First-principles data

At the LDA level, cubic Ag7Li in Fm-3m, No. 225 (+1.6% [110] uniaxial strain, lateral dimensions fixed) shows an average nearest-neighbor distance of 2.814 Å, a minimum first-shell distance around Ag of 2.814 Å and a maximum first-shell Ag–neighbour separation r_max of 2.859 Å. At the SevenNet-0 (machine-learned potential) level, trigonal Zn2CuO3 in P3m1, No. 156 (ordered P3m1 structure with 33% unlike-atom pairs) shows a volume per atom of 12.2 A^3/atom. According to PBEsol, rhombohedral SnSrCSe in R3m, No. 160 (pressurized to 2 GPa) has a ⟨vF⟩ of 2.160 10⁵ m/s. According to r2SCAN, trigonal WTeMoO9 in P-3m1, No. 164 (ordered P-3m1 structure with 0% unlike-atom pairs) has a calculated electronic band gap of 1.47 eV. At the LAK level, MgZn5S3Se3 in Pm shows a calculated minimum direct band gap of 2.659 eV. At the PBE level, β-NaS (+3% (0001) biaxial strain, out-of-plane dimension fixed) shows a calculated electronic band gap of 1.29 eV. According to HSE06@PBE, orthorhombic MoW2O9 in Cmmm, No. 65 has a calculated electronic band gap of 1.85 eV. At the PBEsol level, trigonal Cd2CaAs2 in P-3m1, No. 164 shows a volume per atom of 23.5 A^3/atom. In experiments on it, the volume is 23.99 Å³/atom (diffraction). At the r2SCAN level, KCdSb in P4/nmm (-0.75% uniaxial strain along [110]) (remark: doubtful) shows a lowest Γ-point phonon frequency excluding acoustic modes (imaginary reported as negative) of 24.55 cm-1. At the PET-OMat-S (machine-learned potential) level, tetragonal NiCoFe2 in P4/mmm, No. 123 ((001) biaxial strain, ε = +0.5%) shows a ΔE vs. the undeformed cell of 0.321 meV atom⁻¹ and a mean biaxial stress (tension positive) of 0.887 GPa. At the PBEsol level, LiCaP in P-62m (+1% biaxial strain in the (0001) plane) (remark: doubtful) shows an ε∞ (isotropic average) of 8.469 and an orientationally averaged refractive index in the long-wavelength limit of 2.910. According to PBE, rhombohedral Sn2Au3Ag3 in R-3m, No. 166 has a mass density of 12.05 g cm⁻³, an average nearest-neighbor distance of 2.886 Å, a lattice constant a of 4.833 Å, a c-axis lattice parameter of 23.54 Å and a ⟨d⟩ from the Au site to its 8 NNs of 2.916 Å.